DFT results

| Formula | Symmetry | Functional | Shear modulus [GPa] | Young's modulus [GPa] | Poisson ratio | Density [g/cm³] | Hydrostatic bulk modulus [GPa] | Universal anisotropy index | expt. |
|---|---|---|---|---|---|---|---|---|---|
| intermetallic TiV2Fe | Immm | r2SCAN meta-GGA | 91.5 | 238 | 0.30 | 6.57 | 199 | 0.36 | - |
| La2Pd4GeSi3 | P-4m2 | r2SCAN meta-GGA | 47.0 | 125 | 0.33 | 7.66 | 125 | 0.77 | - |
| anti-K2NiF4-type K4OBr2 | - | r2SCAN+rVV10 | 9.8 | 25.3 | 0.29 | 2.60 | 19.9 | 1.5 | - |
| rubidium silver sulfide (Rb3AgS2) | R-3c | r2SCAN+rVV10 | 7.2 | 19.4 | 0.34 | 3.39 | 20.5 | 0.37 | - |
| zirconium gallium germanide (Zr4GaGe) | I422 | r2SCAN meta-GGA | 77.4 | 191 | 0.23 | 6.96 | 119 | 0.21 | - |
| intermetallic Sc2Pd4CuSn | R-3m | r2SCAN meta-GGA | 23.7 | 67.2 | 0.42 | 8.83 | 139 | 29 | - |
| Pd6SbTe2 | I4mm | r2SCAN meta-GGA | 25.4 | 70.4 | 0.38 | 9.76 | 99.4 | 0.28 | - |
| Sc6C2Sb3 | I4/mmm | r2SCAN meta-GGA | 50.4 | 126 | 0.25 | 4.75 | 82.7 | 0.33 | - |
| Sr2ScTaO6 | Fm-3m | r2SCAN meta-GGA | 104 | 259 | 0.24 | 6.23 | 169 | 0.14 | - |
| intermetallic SrGa | P-1 | r2SCAN meta-GGA | 19.2 | 48.2 | 0.26 | 4.44 | 32.7 | 1.5 | - |
| intermetallic Fe2Co5 | P-1 | r2SCAN meta-GGA | 108 | 275 | 0.27 | 8.61 | 201 | 0.86 | - |
| rubidium plutonium oxide (Rb5PuO6) | C2/m | r2SCAN meta-GGA | 18.1 | 46.5 | 0.28 | 5.23 | 35.5 | 1.2 | - |
| ordered Ba0.75Sr0.25Zn2 | P3m1 | r2SCAN meta-GGA | 18.6 | 47.1 | 0.27 | 5.81 | 32.4 | 0.44 | - |
| YSc3(BO3)4 | P-1 | r2SCAN meta-GGA | 76.8 | 200 | 0.30 | 3.64 | 162 | 0.84 | - |
| magnesium niobium sulfide (MgNb4S8) | P63/mmc | r2SCAN meta-GGA | 44.8 | 110 | 0.22 | 4.31 | 59.3 | 1.4 | - |
| Ti2FeCo2IrAl2 | P-4m2 | r2SCAN meta-GGA | 108 | 272 | 0.25 | 8.36 | 184 | 0.39 | - |
| MgZr4Ir5 | P4/mmm | r2SCAN meta-GGA | 36.1 | 102 | 0.41 | 12.9 | 186 | 19 | - |
| Ba2VO(PO4)2 | C2/c | r2SCAN+U | 31.3 | 79.4 | 0.27 | 4.12 | 55.9 | 0.61 | - |
| intermetallic Ce2IrIn8 | P4/mmm | r2SCAN meta-GGA | 42.6 | 106 | 0.24 | 8.56 | 68.7 | 0.04 | bulk modulus = 69.4 GPa (tetragonal Ho2CoGa8 type, powder, 295 K, high-pressure x-ray diffraction) |
| intermetallic SrZn2Al2 | P4/mmm | r2SCAN meta-GGA | 51.3 | 121 | 0.18 | 4.44 | 62.4 | 0.27 | - |
| intermetallic CaIrInGa | C2/m | r2SCAN meta-GGA | 26.6 | 71.0 | 0.33 | 8.28 | 69.2 | 4.0 | - |
| C20H32CdN4O6S2 | P-1 | r2SCAN+rVV10 | 7.3 | 19.1 | 0.30 | 1.78 | 15.1 | 2.7 | - |
| lanthanum iron rhodium germanide (LaFeRhGe2) | I-4m2 | r2SCAN meta-GGA | 42.4 | 113 | 0.33 | 7.91 | 111 | 0.61 | - |
| intermetallic Nd2Cu2Cd | P4/mbm | r2SCAN meta-GGA | 17.7 | 48.7 | 0.38 | 7.71 | 65.6 | 0.82 | - |